Simulation summary

## NiAs-type platinum monobismuthide
r²SCAN results
modulus of rigidity: 32 GPa
Young's modulus E: 88 GPa

## AlZr₄C₂ (P6₃/mmc), neutral carbon-site vacancy (VC), C-rich
r²SCAN results
formation energy: 3.24 eV

## ilmenite sodium antimonate, hydrogen interstitial (Hᵢ)
the study of a defect in DD-RSH-CAM (with r²SCAN's lattice and size correction) results
formation energy of interstitial H⁺ with the Fermi level at the valence band maximum (DD-RSH-CAM, H₂ gas reference): -3.97 eV

## aluminium selenide (Cmc2₁)
r²SCAN results
volume: 25.6 Å^3/atom
measured: Al2Se3 (Cc): volume 24.63 Å³/atom (diffraction)

## IrRuF₆ (R3̄), (011̄2) surface, slab: large
the study of adsorption in HSE06 (starting from r²SCAN's structures) results
ΔE_H* (HSE06): -1.20 eV

## InSc₂N (P6₃/mmc), (101̄2) surface
PBEsol results
workfunction: 3.23 eV

## Zr₃MgLi₄N₆ (Cm)
HSE06 results
theoretical energy gap: 2.89 eV

## Ru₂EuP₂ (I4/mmm)
r²SCAN results
net magnetic moment μ: 1.37 μB per atom

## Ru₂AcSi₂ (I4/mmm)
r²SCAN results
E_f: -0.89 eV per atom

## Sn₃Al₂Ti₈N₄ (Pm)
r²SCAN results
E_f: -1.14 eV per atom

## zinc phosphorus trisulfide (C2/c)
HSE06 results
theoretical direct gap Eg^dir: 3.77 eV

## Na₂GeHTe₃O₁₂F (Cm)
r²SCAN results
E_f: -1.43 eV per atom

## In₂Pd₁₁Ti₇ (I4/mmm)
r²SCAN results
volume: 15.9 Å^3/atom

## GeMo₂O₆ (P4₂/mnm), (101) surface
r²SCAN results
E_surf: 1.62 J m⁻²

## In₃Bi₂TlS₉ (P2₁/m)
r²SCAN results
K0: 30 GPa

## CaY8PtTe8 (R-3), (2-1-16) surface
r²SCAN results
r2SCAN molecular adsorption energy of H₂: -0.22 eV